First-principles data

rSCAN run on MgCu2GeSe4 in I-42m (remark: doubtful: it includes the strain energy of another functional's geometry) finished: energy of formation = -0.58 eV per atom
r2SCAN+D4 run on SrSeO4 in I41/a, -2.25% biaxial strain in the (001) plane finished: volume = 13.4 Å³ per atom [lab value: unstrained SrSeO4 (P21/c): volume 14.52 Å³/atom (diffraction)]
LDA+U run on scandium silver chromium oxide ScAgCr2O8 in I-4m2, at 2.5 GPa finished: calculated band gap = 0.80 eV
PBEsol run on Nb6Pt3CuNi2 intermetallic in C2/m finished: density of states within about 0.4 eV of the Fermi level = 0.690 states/eV per atom
r2SCAN+SOC run on Ti2NP in R3m finished: energy of formation = -1.54 eV per atom
HLE17 run on rubidium sodium phosphide Rb2NaP in P63/mmc, +1.5% biaxial strain in the (0001) plane, other dimensions held finished: calculated smallest direct gap = 0.856 eV
PBEsol run on magnesium tin oxide Mg3SnO in Pm-3m (remark: without LO-TO splitting) finished: top optical phonon = 322 cm⁻¹
r2SCAN run on MnAu5 intermetallic in P-62m, at 6 GPa finished: net moment = 0.74 μB per atom
HSE06 run on Y2AuPd intermetallic in Fm-3m finished: calculated band gap = 0.00 eV
PBEsol run on MgScIrPt intermetallic in F-43m finished: Drude plasma energy (mean over directions) = 3.455 eV, resistivity times mean free path, ρλ (mean over directions) = 25.68 10⁻¹⁶ Ω m², Poisson's ratio (Hill average) = 0.401
r2SCAN run on Nb2Zn intermetallic in I4/mmm (remark: doubtful) finished: Drude plasma energy (in the basal plane) = 3.429 eV
HSE06 run on In3AlAsSb3 in Pm finished: volume = 31.8 Å³ per atom
r2SCAN+D3(BJ) run on VNIF3 in P-1 finished: bulk modulus = 16 GPa
BEEF-vdW run on AuGeP in R3m finished: lowest optical phonon at the zone centre (negative if imaginary) = 82.22 cm⁻¹
r2SCAN+D3(BJ) run on PdTaNbS4Se2 in Cm finished: energy of formation = -0.97 eV per atom
LDA run on Hf4CN3 in Cmmm finished: density of states within about 0.2 eV of the Fermi level = 0.255 states/eV per atom
GW (G0W0@r2SCAN) run on K2HfCl2I4 in C2/m finished: calculated band gap = 4.33 eV
mTASK run on MgZn3STe3 in R3m finished: hole mass (harmonic mean over directions) = 0.364 m_e
HSE03 run on Sc3Pd2Ni intermetallic in P4/mmm finished: bulk modulus = 115 GPa
vdW-DF2 run on Ag2Rh5 intermetallic in I4/mmm (remark: doubtful: it includes the strain energy of another functional's geometry) finished: energy of formation = 0.21 eV per atom
PBEsol run on Ca3PbS4 in P4/mmm, at 6 GPa finished: volume = 21.5 Å³ per atom
BLYP run on NbNi4Ga intermetallic in C2/m (remark: doubtful: it includes the strain energy of another functional's geometry) finished: energy of formation = -0.19 eV per atom
PBEsol run on epsilon-NiIn in P6/mmm finished: resistivity times mean free path, ρλ (along c) = 6.034 10⁻¹⁶ Ω m²
PET-MAD-S 1.6 (machine-learned potential) run on barium lanthanum zinc telluride BaLa2ZnTe5 in I4/mcm finished: volume = 33.5 Å³ per atom
PBEsol run on La2AlZn intermetallic in Cmmm finished: density of states within about 0.4 eV of the Fermi level = 0.805 states/eV per atom, highest zone-centre vibration of the computed cell = 222.4 cm⁻¹
r2SCANh run on CrTiSi3C5 in P3m1, +1% biaxial strain in the (0001) plane, other dimensions held finished: net moment = 0.20 μB per atom
HSE06 run on barium strontium niobium oxide Ba3SrNb2O9 in P-3m1, -3% biaxial strain in the (10-10) plane finished: calculated band gap = 4.45 eV
r2SCAN run on chalcopyrite AgGaSe2, at 1.5 GPa (remark: without LO-TO splitting) finished: top optical phonon = 250 cm⁻¹ [lab value: AgGaSe2 (I-42d) at ambient pressure: highest zone-centre phonon 254.8 cm⁻¹ (Raman scattering)]
PBEsol run on Fe5Ir intermetallic in Cmmm finished: energy of formation = 0.00 eV per atom
vdW-DF3-opt2 run on barium calcium tungsten oxide BaCaW2O8 in I-4 (remark: doubtful) finished: hole mass (harmonic mean over directions) = 2.386 m_e
r2SCAN run on tungsten phosphide WP2 in Cmc21, +2% biaxial strain in the (001) plane finished: lattice constant a = 3.245 Å, lattice constant b = 11.40 Å, lattice constant c = 4.928 Å, density = 8.957 g/cm³, mean distance to the nearest neighbour = 2.280 Å, shortest distance from P to its first shell of neighbours = 2.167 Å [lab value: WP2 (Cmc21): a = 3.165, b = 11.16, c = 4.973 Å (diffraction, on the paper's own axes); unstrained WP2 (MoP2 type, Cmc21): density 9.17 g/cm³]
HISS run on palmierite-type Ba3Nb2O8, -2.4% biaxial strain in the (0001) plane finished: calculated smallest direct gap = 7.089 eV